DFT results

Task: estimate the r²SCAN+rVV10 result for cubic RhAsTe (P213).
Answer: calculated density 8.59 g/cc, signed distance to the hull of all other phases (positive above) -44 meV/atom and E_coh 4.37 eV atom⁻¹
When RhAsTe (pyrite-type derivative) is measured, the density is 8.66 g/cm³ (298 K, X-ray density).

Task: estimate the r²SCAN result for Ag3B5O9 (P212121).
Answer: ΔH_f -1.96 eV atom⁻¹

Q: What does PBE+U give for cubic Cs2FeF7 (Fm-3m)?
A: The ΔH_f is -2.45 eV atom⁻¹.

Task: estimate the r²SCAN+rVV10 result for OsRhSb5Se (P1).
Answer: ΔH_f -0.28 eV atom⁻¹

Task: estimate the r²SCAN result for the (311) surface of NbRu2Be (Fm-3m).
Answer: work function 3.71 eV

Q: What does PBE give for monoclinic copper thiochromite (P21/c)?
A: The maximum local moment m_max is 2.68 Bohr magnetons, the magnetization is 0.53 T, the abs(P(E_F)) is 50 % and the FM stabilisation energy against the most favourable competing order is 31 meV per magnetic atom.
As measured, CuCr2S4 (spinel, Fd-3m) has a saturation moment per atom of 0.71 μB.

Q: What does r²SCAN give for orthorhombic Nb4O9I2 (Imm2)?
A: The mean atomic volume is 17.3 Å3/atom.

Task: estimate the r²SCAN result for LiAc2TaO6 (I4/m).
Answer: calculated density 9.26 g/cc, signed distance to the hull of all other phases (positive above) 7 meV/atom and E_coh 6.75 eV atom⁻¹

Q: What does r²SCAN+rVV10 give for KCu5S3 (Pmma)?
A: The ΔH_f is -0.44 eV atom⁻¹.

Q: What does r²SCAN give for tetragonal V2CrB2 (P4/mbm)?
A: The bulk modulus B is 263 GPa.

Q: What does r²SCAN give for MgS (P42/mnm)?
A: The mean atomic volume is 23.6 Å3/atom.
In experiments on MgS (Fm-3m), the volume is 17.61 Å³/atom (diffraction).

Task: estimate the r²SCAN+rVV10 result for cubic Ba3IrBr3 (Pm-3m).
Answer: calculated density 5.37 g/cc, signed distance to the hull of all other phases (positive above) 99 meV/atom and E_coh 4.31 eV atom⁻¹

Task: estimate the r²SCAN+D4 result for monoclinic B2H5Cl (P21/m).
Answer: mean atomic volume 11.6 Å3/atom

Task: estimate the r²SCAN result for SmCd3 (R-3m).
Answer: ΔH_f -0.30 eV atom⁻¹

Q: What does r²SCAN+rVV10 give for tetragonal chromium(II) selenide (P42/mmc)?
A: The calculated density is 4.63 g/cc and the E_coh is 3.76 eV atom⁻¹.
Experimentally, CrSe (P63/mmc) has a density of 6.1 g/cm³.

Task: estimate the r²SCAN+U result for monoclinic Cs3Co2O5 (P21/m) (remark: the magnetic order is undecided).
Answer: magnetic moment 0.10 μ_B/atom

Q: What does r²SCAN give for Ba5Ti3O11 (Imm2)?
A: The computed energy gap is 2.57 eV.

Task: estimate the HSE06 result for triclinic Ge2HS4Cl (P1).
Answer: computed energy gap 3.80 eV

Q: What does r²SCAN+U+rVV10 give for monoclinic KNaMn2O4 (C2/m)?
A: The mean atomic volume is 11.7 Å3/atom.

Task: estimate the r²SCAN result for Li5GdAg4 (C2/m).
Answer: ΔH_f -0.14 eV atom⁻¹

Task: estimate the PBE result for CsBaAs (P4/nmm).
Answer: magnetic moment 0.00 μ_B/atom

Task: estimate the r²SCAN result for hexagonal Hf7Ir3 (P63mc).
Answer: calculated density 14.74 g/cc, E_coh 7.25 eV atom⁻¹ and N(E_F) 0.82 per eV per atom

Q: What does HSE06 give for rhombohedral LiUSe2 (R-3m)?
A: The computed energy gap is 0.09 eV.

Task: estimate the PET-MAD corrected by r²SCAN result for monoclinic sodium hexafluoroscandate (P21/c).
Answer: magnitude of the volume change on melting 10.7 % and mass-specific melting enthalpy Δh_m 296 kJ/kg